{"formula": "Y₂GaAl₄Si", "sg": "No. 38", "xc": "DFT (r2SCAN)", "heat of formation [eV/atom]": -0.49}
{"formula": "CaZrO3", "sg": "I4/mcm", "xc": "DFT (r2SCAN)", "heat of formation [eV/atom]": -3.58, "observed": "CaZrO3 (perovskite, Pnma): formation enthalpy = -1766.9 kJ/mol (298.15 K)"}
{"formula": "GeSi₁₀C₅", "sg": "No. 156", "xc": "LAK", "remark": "doubtful: it includes the strain energy of another functional's geometry", "heat of formation [eV/atom]": 0.65}
{"formula": "CaCu₂AsSb", "sg": "No. 156", "xc": "DFT (PBEsol)", "heat of formation [eV/atom]": -0.36}
{"formula": "Zr₂WAg", "sg": "No. 123", "xc": "MACE-MPA-0 (machine-learned potential)", "heat of formation [eV/atom]": -0.01}
{"formula": "Hf₂TiTe₆", "sg": "No. 12", "xc": "r²SCAN+D3(BJ)", "remark": "doubtful: it includes the strain energy of another functional's geometry", "heat of formation [eV/atom]": -0.93}
{"formula": "antimony selenide iodide", "sg": "No. 186", "xc": "MACE-MPA-0+D3(BJ) (machine-learned potential)", "heat of formation [eV/atom]": -0.48, "observed": "SbSeI (Pnma): formation enthalpy = -77.31 kJ/mol (powder, 298 K, electromotive force)"}
{"formula": "Al₆Se₅S", "sg": "No. 156", "xc": "PET-OMAD-S+D3(BJ) (machine-learned potential)", "heat of formation [eV/atom]": -0.64}
{"formula": "BaCaSnAs₂", "sg": "No. 36", "xc": "DFT (PBEsol)", "heat of formation [eV/atom]": -0.87}
{"formula": "Hf₂Ti₄NiSb", "sg": "No. 6", "xc": "AM05", "remark": "doubtful: it includes the strain energy of another functional's geometry", "heat of formation [eV/atom]": -0.24}
{"formula": "Ni₂Au", "sg": "No. 164", "xc": "DFT (PBEsol)", "heat of formation [eV/atom]": 0.18}
{"formula": "CdN₆", "sg": "No. 14", "xc": "PET-OMat-S+D3(BJ) (machine-learned potential)", "heat of formation [eV/atom]": 0.32, "observed": "CdN6 (Pbca): formation enthalpy = 108 kcal/mol (298 K)"}
{"formula": "Mg2CdAuZn4", "sg": "Pm", "xc": "DFT (PBEsol)", "remark": "doubtful: it relaxed to a cell whose proportions differ from the given one's by over 8%", "heat of formation [eV/atom]": -0.11}
{"formula": "RbHf₂Cl₆", "sg": "No. 162", "xc": "PET-OMat-S (machine-learned potential)", "heat of formation [eV/atom]": -1.74}
{"formula": "MnPt₃O₆", "sg": "No. 65", "xc": "hybrid DFT (HSE06)", "remark": "not the ground state", "heat of formation [eV/atom]": -0.86}
{"formula": "Pb6Se5Te", "sg": "P-3m1", "xc": "rMS-RPBEl", "remark": "doubtful: it includes the strain energy of another functional's geometry", "heat of formation [eV/atom]": -0.45}